First-principles data

Q: What does DFT (PBEsol) give for S on the F site in rutile magnesium fluoride (-1% biaxial strain in the (001) plane, 1/16 doping)?
A: The total magnetic moment per cell is 1 μ_B and the largest single-site spin moment (m_max) is 0.506 μ_B.

Q: What does DFT (PBEsol) give for the (100) surface of LaPd5Al2 [I4/mmm] (6.2 Å film)?
A: The electron work function is 4.02 eV.

Q: What does HSE06 hybrid DFT give for Au on the Ge site in tetragonal germania (1 out of 16) (remark: doubtful: two programs disagree under PBEsol)?
A: The average bond length at the dopant site (6 nearest neighbors) is 2.015 Å.

Task: estimate the r2SCAN meta-GGA result for Ti5CrRh4 [P4/mmm].
Answer: lowest zone-center optical phonon frequency (negative if imaginary) 25.78 cm^-1

Q: What does OFR2 give for L12 niobium trialuminide?
A: The N(E) within ~0.4 eV of EF is 0.514 states/eV per atom.

Task: estimate the HSE06 hybrid DFT result for the (10-10) face of BeZn2STe2 [P6_3mc] (6.9 Å slab).
Answer: calculated E_gap 2.40 eV

Task: estimate the DFT (PBEsol) result for the (1 1 0) face of CoAg3Zn4 [P4/mmm] (8.0 Å slab).
Answer: electron work function 4.55 eV

Q: What does DFT (PBEsol) give for ZrIrPdAl [F-43m]?
A: The lowest zone-center optical phonon frequency (negative if imaginary) is 89.70 cm^-1.

Task: estimate the HSE06 hybrid DFT result for Sn on the Al site in Zr5AlPb2 [C2/c] (1 out of 4).
Answer: N(E) within ~0.4 eV of EF 0.669 states/eV per atom

Task: estimate the r²SCAN+rVV10 result for Hf2Zr4Pt3AuNi2Al6 [Cm].
Answer: calculated E_gap 0.00 eV

Q: What does PET-OMat-S (machine-learned potential) give for the (11-20) face of MoPd3 [R-3m] (8.2 Å slab)?
A: The surface energy is 1.80 J m⁻².

Task: estimate the rev-vdW-DF2 result for Ta on the Nb site in 1T-niobium disulphide (1 out of 9) (remark: doubtful: it includes the strain energy of another functional's geometry).
Answer: energy of substitution -0.18 eV

When ZrS2 (P-3m1) is measured, the ionisation energy is 6.9 eV (single crystal, (001) face, photoemission threshold).
Task: estimate the r²SCAN+SOC result for the (0 0 1) face of zirconium(IV) sulfide [Fd-3m] (5.1 Å slab).
Answer: ionisation energy 6.27 eV

Task: estimate the r2SCAN meta-GGA result for a neutral Ti-on-Ir antisite in TiIrCuAl6 [P4mm] (36-atom cell, from the pure elements).
Answer: defect formation enthalpy ΔHf 3.19 eV

Q: What does r²SCAN+D4 give for the (1 0 0) face of Zn3SSe2 [I-4m2] (3.9 Å slab)?
A: The ionisation energy is 6.06 eV.

Task: estimate the r²SCAN+D3(BJ)-ATM result for the (100) surface of Ca2MgSe3 [Immm] (6.1 Å film).
Answer: E_vac − E_CBM 3.34 eV

Task: estimate the BEEF-vdW result for the (110) surface of Cu5Al4 [I4/mmm] (22.2 Å film).
Answer: electron work function 4.68 eV

Task: estimate the HSEsol result for Pb on the Sb site in Y3Sb2S [P-3m1] (1 out of 8).
Answer: N(E) within ~0.4 eV of EF 0.234 states/eV per atom

Task: estimate the PET-OMat-S (machine-learned potential) result for the (110) surface of Al2GeTe [I-42d] (10.5 Å film).
Answer: surface energy 0.55 J m⁻²

Task: estimate the vdW-DF3-opt2 result for the (1 1 0) face of Ti2CoCu [Fm-3m] (8.4 Å slab).
Answer: calculated E_gap 0.00 eV

Q: What does r2SCAN meta-GGA give for Co on the Cu site in HfTiAuCu [P4mm] (doped with 12.5% cobalt)?
A: The N(E) within ~0.4 eV of EF is 0.591 states/eV per atom.

Task: estimate the TASK result for Co on the Pt site (site 2 of 5) in NbPt12Zn3 [P4/mmm] (1 out of 24).
Answer: N(E) within ~0.4 eV of EF 0.601 states/eV per atom, degree of spin polarisation around EF -3.42 %, total magnetic moment per cell 3.414 μ_B and largest single-site spin moment (m_max) 2.363 μ_B

Task: estimate the HSE12s result for the (110) surface of CoPtCuAl5 [P4mm] (8.0 Å film).
Answer: net magnetization 0.20 μ_B/atom

Task: estimate the PET-OMat-S+D3(BJ) (machine-learned potential) result for Cl on the S site in InHS [P-1] (1 out of 8).
Answer: energy of substitution 0.06 eV